First-principles data

PdSe2 (No. 14), Te(Se), Te doping level: 12.5%
functional: revTPSS
theoretical maximum bandgap in the neighbourhood of the Fermi energy: 0.254 eV
theoretical ε(lowest unoccupied) − ε(highest occupied): 0.254 eV
experiment: undoped PdSe2 (distorted pyrite-type orthorhombic, Pbca): band gap 0.4 eV

ZnAl2Se4 (No. 121), Mg(Al), substitution level 1/10
functional: hybrid DFT (HSE06)
theoretical maximum bandgap in the neighbourhood of the Fermi energy: 3.103 eV
theoretical ε(lowest unoccupied) − ε(highest occupied): 0.000 eV
experiment: ZnAl2Se4 (I-4): band gap 3.52 eV (at 13 K, by optical spectroscopy, on a single crystal)

PtSi4P4 (No. 1), B(Si) (site 4 of 4), substitution level 1/16
functional: hybrid DFT (HSE06)
theoretical maximum bandgap in the neighbourhood of the Fermi energy: 0.357 eV
theoretical ε(lowest unoccupied) − ε(highest occupied): 0.000 eV

Ag2CoAlF7 weberite, Cl(F) (next to 2 Co), substitution level 1/28
functional: hybrid DFT (HSE06)
remark: doubtful: two programs disagree under PBEsol
theoretical maximum bandgap in the neighbourhood of the Fermi energy: 3.325 eV
theoretical ε(lowest unoccupied) − ε(highest occupied): 3.325 eV

CaTl2Br4 (No. 2), V(Br)[0] (2-fold site), calculated in a cell of 35 atoms
functional: DFT (PBEsol)
theoretical maximum bandgap in the neighbourhood of the Fermi energy: 2.467 eV
theoretical ε(lowest unoccupied) − ε(highest occupied): 0.366 eV

AgCuZnSnTe4 (No. 82), Ti(Sn), substitution level 1/4
functional: hybrid DFT (HSE06)
theoretical maximum bandgap in the neighbourhood of the Fermi energy: 0.835 eV
theoretical ε(lowest unoccupied) − ε(highest occupied): 0.835 eV

TiGeO4 (No. 18), Sb(Ge), substitution level 1/8
functional: hybrid DFT (HSE06)
remark: doubtful: the run may have ended in a false, metastable or unconverged electronic or spin state
theoretical maximum bandgap in the neighbourhood of the Fermi energy: 3.870 eV
theoretical ε(lowest unoccupied) − ε(highest occupied): 0.000 eV

V3O7 (No. 59)
functional: HISS
remark: doubtful
theoretical maximum bandgap in the neighbourhood of the Fermi energy: 3.049 eV